SnPtS4 [I41md] / r2SCAN / density of states within about 0.4 eV of the Fermi level 0.511 states/eV per atom
Li<sub>3</sub>Ag<sub>2</sub>Cu [Amm2], (001) plane strained biaxially by -1% / PBEsol / density of states within about 0.2 eV of the Fermi level 0.320 states/eV per atom / energy relative to the unstrained cell 0.826 meV/atom / mean in-plane stress, positive in tension -0.877 GPa
LiAlTiSe<sub>4</sub> [I-4] / SevenNet-l3i5+D3(BJ) (machine-learned potential) / volume 24.5 Å³/atom
LiCd<sub>2</sub>GaTe<sub>4</sub> [I-42m], same cell size and shape as LiCd<sub>2</sub>InTe<sub>4</sub> / r2SCAN / elastic constant C33 43.16 GPa / elastic constant C44 20.21 GPa / Poisson's ratio (Hill average) 0.278 / longitudinal speed of sound in a polycrystal 3.099 km/s / transverse speed of sound in a polycrystal 1.718 km/s / elastic Debye temperature 175.7 K
Nb<sub>2</sub>V<sub>3</sub>Mo [R-3m], (0001) plane strained biaxially by -3% / r2SCAN (remark: doubtful: the average over energy may be far from the value at the Fermi level itself, and can even change the other way) / density of states within about 0.2 eV of the Fermi level 0.642 states/eV per atom
Sc<sub>2</sub>SiS [R-3m] / LAK / density of states within about 0.2 eV of the Fermi level 0.235 states/eV per atom / mean Fermi velocity 5.138 10⁵ m/s
Zr<sub>3</sub>Co<sub>3</sub>Zn<sub>2</sub>Hg [Amm2], 50% unlike-species pairs, Amm2 ordering / PBEsol+DMFT / largest lasting moment of a d shell in the paramagnet 0.511 μB / largest instantaneous moment of a d shell 1.448 μB / mass enhancement of the quasiparticles 1.375
La2Al2Pb3Ge [P3m1], +1.6% uniaxial strain along [11-20] / SG4 / density of states within about 0.2 eV of the Fermi level 0.543 states/eV per atom
Ni2Pd2Sn3 [Amm2] / PET-OMat-S (machine-learned potential) / energy of formation -0.20 eV/atom
α-N [Pa-3], at 0.5 GPa / HSE12 (remark: doubtful: the result may owe much to the strain of another method's geometry) / computed band gap 10.07 eV; vs experiment: N2 (Pa-3): optical gap = 8.5 eV (film, 6 K, VUV absorption)
RhCo5Ni4 [P3m1] / SevenNet-0 (machine-learned potential) / bulk modulus 212 GPa
Hf<sub>2</sub>TaMn<sub>3</sub> [R-3m] / HSE03 / computed band gap 0.00 eV
La<sub>2</sub>Zn<sub>2</sub>Cu [C2/m] / PBEsol / lowest optical phonon at the zone centre (negative if imaginary) 38.56 cm⁻¹
MgGeN2 [R-3m] / PBEsol / computed band gap 0.28 eV; vs experiment: MgGeN2 (Pna21): band gap = 4.28 eV (film, optical transmittance)
CsNa2As [R-3m] / PBEsol (remark: without LO-TO splitting) / top optical phonon 197 cm-1
Zr<sub>6</sub>RuSi<sub>2</sub> [P-62m] / OFR2 / energy of formation -0.58 eV/atom